PBE+U predicts that Na2VOF5 (P3_1, trigonal) has a largest spin moment on one atom of 0.000 μB.

DFT-r2SCAN gives Na2HgFeF7 (Ima2, orthorhombic) a largest spin moment on one atom of 4.280 μB.

PW91 predicts that NaFeF3 (Cmcm, orthorhombic) (spins alternating (001) planes) has a largest spin moment on one atom of 3.658 μB. When NaFeF3 (Pnma) is measured, the ordered moment is 4.246 μB (for Fe, 2 K, neutron powder diffraction).

DFT-PBEsol predicts that SbVO4 (Cmmm, orthorhombic) (remark: doubtful) has a largest spin moment on one atom of 1.351 μB.

r2SCANh predicts that DyTaO4 (P2/c, monoclinic) (-3% uniaxial strain along [010], other dimensions held) (remark: not the ground state) has a largest spin moment on one atom of 4.938 μB.

DFT-PBEsol predicts that BaMnSb2 (I4/mmm, tetragonal) (at 8 GPa) has a largest spin moment on one atom of 3.351 μB. In the lab, BaMnSb2 (I4/mmm) shows an ordered moment of 3.95 μB (for Mn, at 4 K, by neutron diffraction, on a single crystal).

PBE+U gives pyrophanite (MnTiO3) (R-3, rhombohedral) (+2% uniaxial strain along [0001]) a largest spin moment on one atom of 4.463 μB. In experiments on unstrained MnTiO3 (R-3), the ordered moment is 4.55 μB (powder, for Mn, 4.2 K, neutron diffraction).

DFT-r2SCAN gives MgMn4O9 (P4/n, tetragonal) a largest spin moment on one atom of 3.480 μB.

DFT-r2SCAN predicts that Rb3CrBr6 (I4/mmm, tetragonal) has a largest spin moment on one atom of 3.001 μB.

DFT-PBEsol gives KLaMn2O6 (P4/mmm, tetragonal) (spins alternating (001) planes) a largest spin moment on one atom of 2.494 μB and an energy relative to the ferromagnetic start of -136.2 meV per Mn atom.

PBE+U predicts that EuRhP (P2_13, cubic) has a largest spin moment on one atom of 6.710 μB.

PBE+U predicts that NiSn3O2F10 (C2/m, monoclinic) has a largest spin moment on one atom of 1.870 μB.